## BaZnO2 (space group Cmcm)
PBEsol results
volume: 15 Å³/atom
experiment: BaZnO2 (P3121): volume 16.84 Å³/atom (diffraction)

## Hf3TiPd2 (space group P4mm)
r2SCAN+rVV10 results
volume: 18 Å³/atom

## ZnC₄H₄O₄ (space group C2, No. 5)
r²SCAN results
volume: 11 Å³/atom
experiment: volume 10.35 Å³/atom (293 K, diffraction)

## Li₂MgSe₄Ti (space group I-4, No. 82)
r²SCAN results
volume: 25 Å³/atom

## CaO₃Ta (space group Imma, No. 74)
r²SCAN results
volume: 12 Å³/atom

## HfO₃Pb (space group R3m, No. 160), -1.5% (0001) biaxial strain
PBEsol results
volume: 14 Å³/atom
experiment: unstrained HfO3Pb (Pbam): volume 14.12 Å³/atom (diffraction)

## Ba2Mg3In (space group R-3m)
SevenNet-0 (machine-learned potential) results
volume: 33 Å³/atom

## KNa₂O₃PS (space group Cm, No. 8)
r²SCAN results
volume: 16 Å³/atom

## LiGaSeS (space group I212121)
PBEsol results
volume: 21 Å³/atom

## AgBaLaS₃ (space group Cmcm, No. 63)
PBEsol+D3(BJ) results
volume: 24 Å³/atom

## BeCu2SnTe4 (space group I-4)
MACE-MPA-0 (machine-learned potential) results
volume: 28 Å³/atom

## NbNiRu₂ (space group P4/mmm, No. 123)
r2SCAN+rVV10 results
volume: 14 Å³/atom

## AgHfPdSn (space group F-43m, No. 216)
HSE06 results
volume: 18 Å³/atom

## Pb₂SSeSnTe (space group C2, No. 5)
TM results
volume: 29 Å³/atom

## ordered Ga₀.₅Al₀.₅P₀.₇₅Sb₀.₂₅ (space group R3m, No. 160)
MACE-MPA-0 (machine-learned potential) results
volume: 23 Å³/atom

## CuPt (space group Pmma, No. 51)
PBEsol results
volume: 13 Å³/atom